DFT results

Formula & Symmetry & Case & Theory & Remark & Result & experiment \\
\hline
Cd3Se2Te & P3m1 & +2% biaxial strain in the (0001) plane & MACE-MPA-0+D3(BJ) (machine-learned potential) & - & volume 31.6 Å³ per atom & - \\
HfW2N3 & I4/mmm & - & r²SCAN & - & volume 10.9 Å³ per atom & - \\
Sc$_{2}$ZrAs$_{2}$Se$_{2}$ & Pmmm & (001) biaxial strain, ε$_{∥}$ = +2%, ε$_{⊥}$ = 0 & PBE & - & density of states within about 0.2 eV of the Fermi level 0.396 states/eV per atom & - \\
Pt$_{3}$Fe & P4/mmm & biaxial ε$_{∥}$ = +3.6%, (001) plane & PBE & - & volume 15.3 Å³ per atom & unstrained Pt3Fe (Pm-3m): volume = 14.42 Å³/atom (diffraction) \\
NiFe & R$\bar{3}$m & biaxial ε$_{∥}$ = +1%, (0001) plane & PBE & - & net magnetic moment 1.57 μB per atom & unstrained Fe0.5Ni0.5 (alloy, Fm-3m): saturation moment per atom = 1.65 μB (magnetisation) \\
wurtzite MgTe & P63mc & - & PBE & - & shear modulus (Hill average) 12.15 GPa; Young's modulus (Hill average) 32.59 GPa; elastic constant C11 50.20 GPa; elastic constant C12 27.38 GPa; elastic constant C13 23.80 GPa & - \\
CrNbN2 & P4/mmm & spins alternating (110) planes & PBEsol & - & lattice constant a 3.025 Å; lattice constant c 4.232 Å; density 7.415 g/cm³; mean distance to the nearest neighbour 2.116 Å & - \\
ordered Hf$_{0.75}$Ti$_{0.25}$C & Cmmm & - & PBEsol & - & density of states within about 0.2 eV of the Fermi level 0.144 states/eV per atom & - \\
Pb$_{2}$ZrTiO$_{6}$ & P2$_{1}$/c & - & SevenNet-0+D3(BJ) (machine-learned potential) & - & lowest optical phonon at the zone centre (negative if imaginary) -194.8 cm⁻¹ & - \\
WMoTi₂CN & Imm2, no. 44 & (001) in-plane biaxial strain of +0.5% & PBE & - & longest distance from C to its first shell of neighbours 2.150 Å; strain normal to the (001) plane -0.481 % & - \\
CSi$_{3}$O$_{8}$ & C2 & - & PBE & - & hole mass (harmonic mean over directions) 2.250 m_e & - \\
LaAlRu & Imma & biaxial ε$_{∥}$ = +2.25%, (001) plane & PBE & - & density of states within about 0.2 eV of the Fermi level 0.639 states/eV per atom; energy relative to the unstrained cell 6.647 meV/atom; mean in-plane stress, positive in tension 2.492 GPa & - \\
In$_{4}$PAs$_{2}$Sb & P3m1 & - & PET-MAD-S 1.6 (machine-learned potential) & - & elastic constant C44 21.22 GPa; Poisson's ratio (Hill average) 0.301; Vickers hardness (empirical estimate) 3.768 GPa; longitudinal speed of sound in a polycrystal 4.028 km/s; transverse speed of sound in a polycrystal 2.147 km/s; elastic Debye temperature 231.9 K & - \\
Al$_{3}$RhN & Pm$\bar{3}$m & - & LDA & - & volume 11.8 Å³ per atom & - \\
SnGeSSe & Pm & biaxial ε$_{∥}$ = +1%, (001) plane & rev-vdW-DF2 & - & longest distance from Se to its first shell of neighbours 2.821 Å; strain normal to the (001) plane -0.581 % & - \\
CsCl-type SbIn & Pm-3m & - & LDA (VWN) & - & density of states within about 0.2 eV of the Fermi level 0.596 states/eV per atom; mean Fermi velocity 11.36 10⁵ m/s; Drude plasma energy (mean over directions) 9.193 eV; resistivity times mean free path, ρλ (mean over directions) 7.233 10⁻¹⁶ Ω m² & - \\
WTaS$_{4}$ & P$\bar{3}$m1 & - & PET-OMat-S (machine-learned potential) & doubtful: it includes the strain energy of another functional's geometry & formation energy -0.90 eV per atom & - \\
MgHgZn$_{3}$Se$_{5}$ & R3m & - & PET-MAD-S 1.6 (machine-learned potential) & - & lowest optical phonon at the zone centre (negative if imaginary) 23.13 cm⁻¹ & - \\
Nb$_{2}$O$_{5}$ & Pbam & biaxial ε$_{∥}$ = -1.5%, (001) plane & r²SCAN & - & theoretical band gap 3.09 eV & unstrained Nb2O5 (amorphous): band gap = 3.4 eV \\
ZrPCl & P3m1 & +2.4% biaxial strain in the (0001) plane & r²SCAN+rVV10 & - & energy relative to the unstrained cell 10.10 meV/atom; mean in-plane stress, positive in tension 2.808 GPa & - \\
ordered Bi$_{2}$Se$_{0.5}$Te$_{2.5}$ & - & two-dimensional (2D) nanosheet & PBEsol+D3 & doubtful & ionization potential 5.67 eV & - \\
4H-GeC & P63mc & - & GFN1-xTB (tight binding) & - & theoretical smallest direct gap 3.014 eV & - \\
Zr$_{2}$CS MAX phase & - & biaxial ε$_{∥}$ = +1.2%, (11$\bar{2}$0) plane & r²SCAN & - & lattice constant a 3.452 Å; lattice constant c 12.35 Å; density 5.957 g/cm³; mean distance to the nearest neighbour 2.425 Å; shortest distance from C to its first shell of neighbours 2.328 Å; longest distance from C to its first shell of neighbours 2.350 Å & unstrained Zr2CS (P63/mmc): density = 6.2 g/cm³; unstrained Zr2CS (hexagonal, P63/mmc): a = 3.4, c = 12.11 Å \\
YScTa$_{2}$O$_{8}$ & P2 & +1.5% strain along the [100] axis, no transverse cell relaxation & LDA & - & theoretical band gap 3.98 eV & - \\
MoRu & P$\bar{6}$m2 & biaxial ε$_{∥}$ = +2.4%, (0001) plane & PBEsol & - & density of states within about 0.2 eV of the Fermi level 1.080 states/eV per atom; mean Fermi velocity 4.436 10⁵ m/s; energy relative to the unstrained cell 28.90 meV/atom; mean in-plane stress, positive in tension 12.41 GPa & - \\
ZrO$_{2}$ & P4$_{2}$/nmc & - & MS2 & doubtful: it includes the strain energy of another functional's geometry & formation energy -3.55 eV per atom & ZrO2 (phase not stated): formation enthalpy = -1100 kJ/mol (293 K) \\
HfTeF$_{2}$ & P4/mmm & biaxial ε$_{∥}$ = +2%, (001) plane & RPBE & - & lowest optical phonon at the zone centre (negative if imaginary) -112.2 cm⁻¹ & - \\
SnSe & I4/mmm & - & rev-vdW-DF2 & - & volume 27.2 Å³ per atom & SnSe (Fm-3m): volume = 27.27 Å³/atom (diffraction) \\
Mo₂WHfN₄ & P3m1 & 10 GPa & r²SCAN & - & lattice constant a 2.862 Å; lattice constant c 11.45 Å; density 12.48 g/cm³; mean distance to the nearest neighbour 2.172 Å; shortest distance from W to its first shell of neighbours 2.167 Å; longest distance from W to its first shell of neighbours 2.173 Å & - \\
Ag$_{2}$CeAs$_{2}$ & P$\bar{3}$m1 & biaxial ε$_{∥}$ = -0.5%, (10$\bar{1}$0) plane & PBE & without LO-TO splitting & highest zone-center phonon frequency 169 cm⁻¹ & - \\
Hg$_{2}$Si$_{2}$S$_{3}$Te$_{3}$ & C2/m & - & rev-vdW-DF2 & - & volume 25.1 Å³ per atom & - \\
Mg$_{3}$ZnSSe$_{3}$ & R3m & - & PBE & - & formation energy -1.14 eV per atom & - \\